Formula; Symmetry; Case; experiment; Theory; Remark; Result
SrBrI; P4/nmm; -; -; DFT-PBEsol; -; volume 33 Å³/atom
SnVS2Se2; P-3m1; -; -; rVV10+SOC; -; theoretical band gap E_g 0.0 eV
MnNb5; Cmmm; -; -; DFT-r2SCAN; -; "density 8.583 g cm⁻³; mean nearest-neighbor separation 2.693 angstrom; length of lattice vector a 4.654 angstrom; lattice parameter b 13.45 angstrom; c-axis lattice parameter 3.211 angstrom; average distance from the Mn site to its 14 nearest neighbors 2.941 angstrom"
ordered TaW0.5Mo0.5P2; Pmm2; -; -; DFT-HSE06; -; theoretical band gap E_g 0.0 eV
AlHfSi; P-62m; -; -; PET-OMAD-S (machine-learned potential); -; formation energy from the elements -0.5 eV atom⁻¹
GaNi2; I4/mcm; under 8 GPa pressure; -; DFT-r2SCAN; -; density of states N(E) averaged over approximately E_F ± 0.2 eV 0.659 states/eV per atom
InS; Pnnm; -1.2% biaxial strain in the (100) plane; unstrained InS (Pnnm): volume = 23.29 Å³/atom (diffraction); DFT-r2SCAN; -; volume 25 Å³/atom
HfZnAg2Te4; I-42m; -; -; PET-MAD-S 1.6 (machine-learned potential); -; "Voigt–Reuss–Hill shear modulus 7.54 GPa; polycrystalline Young's modulus (Hill) 21.46 GPa; second-order elastic constant C11 52.96 GPa; second-order elastic constant C12 45.41 GPa; second-order elastic constant C13 42.29 GPa; second-order elastic constant C33 52.38 GPa"
ordered YNi2GeSb0.5As0.5; Amm2; -; -; DFT-r2SCAN; -; volume 17 Å³/atom
Mg7Se6Te; R3m; -; -; DFT-r2SCAN; without LO-TO splitting; highest Γ-point phonon frequency 336 cm⁻¹
ordered Ta0.5Nb0.5Zn; P4/mmm; -; -; DFT-HSE06; -; density of states N(E) averaged over approximately E_F ± 0.2 eV 0.348 states/eV per atom
ordered Cd0.4Zn0.6S0.8Se0.2; I-4m2; -; -; DFT-HSE06; without LO-TO splitting; highest Γ-point phonon frequency 318 cm⁻¹
ZnTa2Ti3; Cmmm; -; -; DFT-HSE06; doubtful: it includes the strain energy of another functional's geometry; formation energy from the elements 0.0 eV atom⁻¹
AlSe2; C2/m; -; -; rVV10; -; ω_max(Γ) of the simulation cell 362.2 cm⁻¹
Ge2PtS6; C2/m; -; -; rVV10; without LO-TO splitting; highest Γ-point phonon frequency 338 cm⁻¹
MoNa2OBr5; I4mm; -; -; DFT-HSE06; not the ground state; formation energy from the elements -1.3 eV atom⁻¹